DFT results

| Compound | Symmetry | System | Functional | Mean atomic volume [A^3/atom] | measured |
|---|---|---|---|---|---|
| ordered Ta5Ge1.5Si1.5 | Fmm2 | ε_[100] = +2%, uniaxial | DFT (r2SCAN) | 16.3 | - |
| ordered ZnS0.25Se0.5Te0.25 | Pmm2 | ε_[100] = -1%, uniaxial | DFT-PBEsol | 22.7 | - |
| PbSiGe2 | R3m | - | PET-OMat-S (machine-learned potential) | 27.3 | - |
| SnMg3O | Pm-3m | - | r2SCAN+rVV10 | 16.3 | - |
| α-Sn | Fd-3m | - | DFT-PBEsol | 35.4 | volume = 34.19 Å³/atom (diffraction) |
| AuIn2Ag | Cmmm | - | DFT (LDA) | 20.0 | - |
| hexagonal cadmium telluride | - | (11-20)-plane biaxial strain: +2% | bond-order (force field) | 34.9 | unstrained CdTe (F-43m): volume = 34.01 Å³/atom (diffraction) |
| Hg6S2Se3Te | P3m1 | (0001)-plane biaxial strain: -2% | DFT (r2SCAN) | 28.7 | - |
| Ce4Se3O4 | Amm2 | - | DFT-PBEsol | 18.3 | volume = 20.32 Å³/atom (293 K, diffraction) |
| Al2B3N2P3 | Cm | - | MACE-MPA-0 (machine-learned potential) | 12.3 | - |
| PbSn2Si5 | Cmm2 | - | GFN1-xTB (tight binding) | 25.6 | - |
| ordered Ga0.5Al0.5Sb | P-4m2 | - | DFT-PBE | 30.1 | - |
| Hf2SiN4 | I-42d | +2.4% biaxial strain in the (001) plane | DFT-PBE | 12.8 | - |
| Hg2Ag3Zr3 | Pmm2 | - | DFT-PBE | 20.4 | - |
| AlN (aluminum nitride) | F-43m | ε_[001] = -2%, uniaxial | MEAM (force field) | 10.4 | unstrained AlN (P63mc): volume = 10.43 Å³/atom (diffraction) |
| VF3 (vanadium(III) fluoride) | R-3c | - | DFT-PBEsol | 12.6 | volume = 12.95 Å³/atom (diffraction) |